DFT results

cubic DyAl2 (Fd-3m) / r2SCAN meta-GGA / ρ_calc: 6.00 g/cm3 / E_hull (compound itself excluded from the hull): -93 meV/atom / DOS at E_F: 0.69 per eV per atom; vs experiment: density = 5.965 g/cm³ (X-ray density)
ZrSe2 (P-3m1) / QSGW / QSGW direct band gap: 1.92 eV; vs experiment: smallest direct gap = 1.61 eV
orthorhombic HoMnAl (Imma) / r2SCAN meta-GGA / formation energy from the elements: -0.40 eV atom⁻¹
monoclinic Sr4RhPd (C2/c) / r2SCAN meta-GGA / v_F (rms): 4.03 10⁵ m/s / a-axis plasma frequency: 2.55 eV / b-axis plasma frequency: 1.78 eV / plasma frequency along the c axis: 3.03 eV
W3Ge4 (I4/mmm), (001) surface / r2SCAN meta-GGA / E_surf: 1.59 J/m²
chalcopyrite CdSnP2 / r2SCAN+rVV10 / BTE-calculated LTC along the a axis at room temperature using r2SCAN: 16.73 W/(m·K) / BTE-calculated b-direction phonon thermal conductivity κ_ph at room temperature in r2SCAN: 16.73 W/(m·K) / lattice thermal conductivity along the c axis at room temperature (BTE, r2SCAN): 17.03 W/(m·K) / phonon MFP at 50% of cumulative κ_L at room temperature from the Boltzmann transport equation with r2SCAN: 327.5 nm / directionally averaged lattice thermal conductivity κ_l at room temperature for a monoisotopic composition (Peierls–Boltzmann equation, r2SCAN): 17.60 W/(m·K) / four-phonon scattering rate of heat-carrying phonons normalized to their total rate at room temperature (Boltzmann equation, r2SCAN functional): 18.3 %; vs experiment: thermal conductivity = 14 W/(m K) (chalcopyrite, 300 K)
rhombohedral CaLa2CoO6 (R-3) / r2SCAN+U (remark: the magnetic order is undecided) / net magnetization: 0.10 μ_B/atom
orthorhombic Ti3CrAl2 (Cmmm) / r2SCAN meta-GGA / atomic volume: 15.2 Å3/atom
wurtz-stannite Ag2CdSnS4, temperature: 600, bands: hse06, doping: 19 / Boltzmann transport at a constant relaxation time (r2SCAN's bands fitted to HSE06's, with spin-orbit coupling) / thermoelectric power from the band structure alone for 10¹⁹ electrons/cm³ at 600 K: -178 uV/K / electron conductivity effective mass at 600 K and a carrier concentration of 10¹⁹ cm⁻³: 0.21 m_0 / n-type complexity factor N_v*K* at 600 K and n = 10¹⁹ cm⁻³: 0.8 / doping-optimized n-type power factor at 600 K for a 10 fs scattering time: 4.5 μW/(cm K²) / maximum n-type power factor along the best axis at 600 K (τ = 10 fs): 4.7 μW/(cm K²) / peak σS² along the most favorable axis relative to σS² along the least favorable axis at equal n-type doping (600 K): 1.1
γ-Ga / r2SCAN meta-GGA / ρ_calc: 6.35 g/cm3 / E_hull (compound itself excluded from the hull): 82 meV/atom / energy of cohesion: 2.75 eV atom⁻¹ / DOS at E_F: 0.30 per eV per atom; vs experiment: Ga (Cmce): cohesive energy = 276 kJ/mol (heat of atomization); Ga (alpha (A11), Cmce): density = 5.91 g/cm³
monoclinic HfTa3N6 (P2_1/m) / r2SCAN meta-GGA / bulk modulus B: 300 GPa
cotunnite-type CaF2(001) surface / r2SCAN meta-GGA / E_surf: 0.66 J/m²; vs experiment: CaF2 (Fm-3m): surface energy = 0.45 J/m² (298 K)